First-principles data

| Compound | Space group | Method | Volume per atom [Å³/atom] | experimental value |
|---|---|---|---|---|
| rhombohedral KLuSe2 | No. 166 | r²SCAN | 27.9 | - |
| triclinic SeOBr2 | No. 2 | HSE06+D3 | 27.4 | - |
| tetragonal LiTiCl4 | No. 119 | r2SCAN+rVV10 | 21.5 | - |
| cubic CsMgF3 | No. 221 | HSE | 14.9 | - |
| tetragonal MnFe2Sb3O12 | No. 109 | r2SCAN+U | 11.0 | - |
| cubic LiAcTe2 | No. 225 | GGA-PBE | 31.1 | - |
| NiMn(OH)6 | P1 | r2SCAN+U+rVV10 | 7.0 | - |
| orthorhombic AgInS2 | - | HSE | 24.9 | volume = 24.22 Å³/atom (diffraction) |
| hexagonal Laves phase TaFe2 | - | r²SCAN | 13.5 | - |
| tetragonal SiO2 | No. 119 | r²SCAN | 15.9 | SiO2 (P3221): volume = 12.56 Å³/atom (298 K, diffraction) |
| tetragonal PaFe2P2 | No. 139 | r²SCAN | 13.7 | - |
| monoclinic NaY2TeBr5 | No. 6 | rev-vdW-DF2 | 28.1 | - |
| La2Co3Zn14 | R-3m | r²SCAN | 15.7 | - |
| monoclinic CeMg8Zn | No. 12 | r²SCAN | 22.5 | - |
| orthorhombic AlCrVO4 | No. 74 | r2SCAN+U | 9.9 | - |
| cinnabar (HgS) | No. 152 | HSE06+D3 | 23.0 | volume = 23.55 Å³/atom (diffraction) |